DFT results

crystal  space group  case  experiment  theory  remark  CBM depth below vacuum [eV]
(1 1 0) AsS2Sb2 surface  No. 12  d_slab = 7.3 Å  -  r²SCAN  -  4.14
orthorhombic GeSe  -  2D sheet, number of layers: 4  GeSe (Pnma): electron affinity = 4.27 eV (ionisation energy less the band gap)  HSE06@PBE  -  3.51
MoTe4W  No. 12  2D sheet, number of layers: 1  -  GGA-PBE  -  3.66
Pt2SSeTe2  -  2D sheet  -  HSE06@PBE  doubtful  4.72
InGaS2  -  sheet  -  MS2  -  4.18
AlCuI4  No. 12  2D sheet, number of layers: 3  -  PBE+D3(BJ)  -  4.26
(11-20) CuPt-ordered AlAs2Ga surface  -  d_slab = 8.1 Å  -  MS2  -  4.09
alpha-SnSe  Pnma  sheet, 4 layers  SnSe (orthorhombic (GeS-type, Pnma)): electron affinity = 4.03 eV ((100) face, photoemission plus optical absorption)  DFT-LDA  -  4.01
(1 0 0) CCsNO surface  No. 62  d_slab = 11.7 Å  -  SCAN  -  1.16
Sb2SeTe2  No. 166  2D sheet, number of layers: 2  -  r2SCAN+D4  -  4.62
SrCuSb  P63/mmc  (11-20) surface, 6.7 Å film  -  GGA-PBEsol  -  3.56
ScAlN2  R-3m  (11-20) surface, 9.1 Å film  -  optB88-vdW  -  3.11
(1 1 0) InN surface  No. 216  d_slab = 3.5 Å  InN (P63mc): electron affinity = 5.8 eV (approximate value)  GGA-PBEsol  -  4.34
InS  No. 194  2D sheet, number of layers: 1  -  r2SCAN+D3(BJ)  -  4.32
(1 0 0) AlAs3Ga2 surface  No. 119  d_slab = 6.1 Å  -  GGA-PBE  -  4.78
(1 0 0) monoclinic AlGaO3 surface  -  d_slab = 17.7 Å  -  HSE06@PBE  -  3.39
PbBrI  R3m  sheet, 3 layers  -  GGA-PBE  doubtful  3.82
BiITe  No. 156  2D sheet, number of layers: 2  -  r2SCAN+SOC  doubtful  5.57
AlBN2  -  sheet  -  PBE+D3(BJ)  -  1.96
(11-20) Al3As2Sb surface  No. 156  d_slab = 10.3 Å  -  HSE06@PBE  -  4.28
1T-HfSe2  -  2D sheet, number of layers: 4  -  PBE+D3(BJ)  -  5.09
(11-20) CdMg2O4Zn surface  No. 156  d_slab = 8.2 Å  -  PBE+D3(BJ)  -  3.84
CdI2-type Se2Sn  -  2D sheet, number of layers: 2  Se2Sn (P-3m1): electron affinity = 5.18 eV (n-type)  HSE06@PBE  -  5.14
In2SSe  No. 164  2D sheet, number of layers: 2  -  HSE06@PBE  -  4.57
(11-20) AlSb2Sc surface  No. 160  d_slab = 6.7 Å  -  HSE  doubtful: the cell's symmetry or starting geometry may have kept it from a lower structure  4.21
(11-20) wurtzite MgSe surface  No. 186  d_slab = 6.3 Å  -  optB88-vdW  -  3.25
(0 1 0) BiLi2S4Sc surface  No. 12  d_slab = 9.4 Å  -  DFT-LDA  -  4.02
(1 0 0) AsB3Sb2 surface  No. 44  d_slab = 7.2 Å  -  r²SCAN  -  4.58
(0 1 0) Pb3Se2Te surface  No. 11  d_slab = 8.8 Å  -  GGA-PBEsol  -  3.85
(1 0 0) Rh2O3(II)-type In2O3 surface  -  d_slab = 11.9 Å  In2O3 (Ia-3): electron affinity = 4.5 eV  GGA-PBEsol  -  4.87
galena (PbS)  Fm-3m  (001) surface, 9.0 Å film  PbS (Fm-3m): electron affinity = 4.6 eV (300 K)  DFT-LDA  -  3.94
chalcopyrite CuGaSe2  I-42d  (110) surface, 5.9 Å film  CuGaSe2 (I-42d): electron affinity = 4 eV  GGA-PBEsol  -  4.74